First-principles data

According to r2SCAN, C in Fd-3m has a highest vibrational frequency at Γ including longitudinal-transverse optical splitting of 1325 cm⁻¹. As measured, it has a zone-centre LO phonon of 1335 cm⁻¹ (diamond). At the optB88-vdW level, alpha-dibismuth trimolybdenum dodecaoxide shows a length of lattice vector a of 7.751 Å, a b-axis lattice constant of 11.501 Å, a cell parameter along the c axis of 11.879 Å and a unit-cell angle β of 114.48 degrees. According to BEEF-vdW, MoBr3 in Pmmn has a length of lattice vector a of 6.198 Å, a b-axis lattice constant of 12.133 Å and a cell parameter along the c axis of 7.022 Å. Experimentally, it has a = 6.077, b = 11.442, c = 6.605 Å (X-ray diffraction, on the paper's own axes). At the PBE0 level, thio-LISICON Li4GeS4 shows a calculated band gap of 4.38 eV. Measurements on it find a band gap of 4.13 eV (orthorhombic). At the RPBE level, zabuyelite (Li2CO3) in C2/c shows a formation energy per atom of -1.81 eV per atom. In experiments on it, the formation enthalpy is -1200 kJ/mol (thermochemical compilation). According to optB86b-vdW, rock-salt silver monochloride has a speed of sound for longitudinal waves of 3.30 km s⁻¹, a transverse acoustic velocity of 1.17 km s⁻¹ and a θD of 138 K. In experiments on it, the longitudinal speed of sound is 3.114 km/s (rock salt, 295 K, Hill average of single-crystal elastic constants, ultrasonic pulse), the transverse speed of sound is 1.194 km/s (rock salt, 293 K, Hill average of single-crystal constants, ultrasonic pulse) and the Debye temperature is 180 K. At the r2SCAN+D4 level, Hg3Cs2S4 in Ibam shows a volume of 29.6 Å³ per atom. In the lab, it shows a volume of 29.19 Å³/atom (293 K, diffraction). According to AM05, KSb5S8 in Pc has a length of lattice vector a of 8.441 Å, a b-axis lattice constant of 19.431 Å, a cell parameter along the c axis of 12.227 Å and a unit-cell angle β of 132.93 degrees. At the BEEF-vdW level, RbFeMo2O8 in P-3m1 shows a length of lattice vector a of 5.774 Å and a cell parameter along the c axis of 7.863 Å. Experiment gives it a = 5.69, c = 7.48 Å. According to PBE0, Ni13Nd3B2 in P6/mmm has a volume of 13.2 Å³ per atom. When it is measured, the volume is 13.14 Å³/atom (diffraction). According to HSE06, Nb2K3AsSe11 in Cc has a length of lattice vector a of 15.123 Å, a b-axis lattice constant of 13.390 Å, a cell parameter along the c axis of 10.074 Å and a unit-cell angle β of 99.36 degrees. According to PBEsol, manganic oxide (Mn2O3) in Pbca has a magnetic moment of 0.08 Bohr magnetons per atom. At the LC-ωPBE level, orthorhombic caesium lead bromide (structure from r2SCAN with the rVV10 vdW correction) shows a calculated band gap of 6.86 eV. According to r2SCAN, NbBr5 in P-1 has a length of lattice vector a of 6.711 Å, a b-axis lattice constant of 7.286 Å, a cell parameter along the c axis of 9.849 Å, an angle between the b and c axes of 109.19 degrees, a unit-cell angle β of 90.97 degrees and a unit cell angle ∠(a, b) of 116.07 degrees. At the r2SCAN+D3 level, terbium(III) nitride (TbN) in Fm-3m shows a c33 of 365 GPa, a c44 of 126 GPa and a c66 of 126 GPa. According to PBE+U, VNaSi2O6 in C2/c has a volume of 11.1 Å³ per atom. When VNaSi2O6 (C2/c) is measured, the volume is 10.70 Å³/atom (diffraction). At the r2SCAN+D3 level, olivine-type cadmium orthogermanate in Pnma shows a volume of 13.6 Å³ per atom. Measurements on it find a volume of 13.54 Å³/atom (diffraction). At the RPBE level, KZn4(BO3)3 in P2/c shows a length of lattice vector a of 7.124 Å, a b-axis lattice constant of 5.093 Å, a cell parameter along the c axis of 13.045 Å and a unit-cell angle β of 94.67 degrees. At the B3LYP level, SiI4 in Pa-3 (remark: it relaxed far from the starting structure) shows a formation energy per atom of -0.47 eV per atom. As measured, SiI4 (Pa-3) has a formation enthalpy of -45.3 kcal/mol (298 K). At the LDA level, CoF2 in P42/mnm shows a volume of 10.6 Å³ per atom. In experiments on it, the volume is 11.68 Å³/atom (diffraction). At the LDA level, CsCl-type FeTi shows a length of lattice vector a of 2.885 Å. Experimentally, it has a = 2.978 Å (295 K, powder X-ray diffraction). According to B3LYP, B2 RuSc in Pm-3m has a formation energy per atom of -0.82 eV per atom. Experiment gives RuSc (Pm-3m) a formation enthalpy of -89 kJ/mol (powder, direct synthesis calorimetry). At the PBE level, Ru2VGe in Fm-3m shows a length of lattice vector a of 6.025 Å. According to MS2, CaNb2O6 in Pbcn has a formation energy per atom of -2.94 eV per atom. In the lab, it shows a formation enthalpy of -2664 kJ/mol (powder, 298.15 K).